PET-MAD-S 1.6 (machine-learned potential) predicts that rock-salt LiCl (+2% biaxial strain in the (001) plane) has a volume per atom of 17.2 Å³/atom. When unstrained LiCl (Fm-3m) is measured, the volume is 17.00 Å³/atom (diffraction).